Task: estimate the DFT-PBEsol result for the Cu₂USr₂S₅(0 1 0) surface (space group C2/m) (7.8 Å thin film).
Answer: electron affinity 3.76 eV

Task: estimate the DFT-r2SCAN result for the ZnNa₂SiSe₄(1 0 0) surface (space group I-4) (10.0 Å thin film).
Answer: electron affinity 3.21 eV

Task: estimate the DFT-r2SCAN result for Sc₂GeO₅ (space group I4₁/amd).
Answer: hole effective mass m_h* harmonically averaged over directions 0.776 m_0, Hill shear modulus 81.17 GPa, Young's modulus E in the Hill approximation 209.1 GPa, C11 330.0 GPa, C12 118.3 GPa and C13 108.5 GPa

Task: estimate the r2SCAN+SOC result for Ga₉Pt₂Ca₃ (space group C2/m).
Answer: DOS within ~0.4 eV of E_F 0.299 states/eV per atom

Q: What does HISS give for Mg2Cd2S3Se (space group P3m1)?
A: The computed widest gap in the density of states around E_F is 2.768 eV and the computed highest occupied to lowest unoccupied eigenvalue gap is 2.768 eV.

Q: What does N12-SX give for the TiTl₂O₃(1 0 0) surface (space group Pnma) (6.3 Å thin film)?
A: The electron affinity is 1.95 eV.

Task: estimate the DFT-HSE06 result for Co replacing Ir (Co_{Ir}) in IrTaGe (space group F-43m) (site fraction 1/8).
Answer: computed widest gap in the density of states around E_F 1.658 eV and computed highest occupied to lowest unoccupied eigenvalue gap 1.658 eV
In the lab, undoped IrTaGe (cubic half-Heusler (LiAlSi-type), F-43m) shows a band gap of 1.64 eV (ceramic, 300 K, UV-vis diffuse reflectance).

Task: estimate the DFT-PBEsol result for CuGeNO (space group Pmc2₁).
Answer: volume 13.2 Å3/atom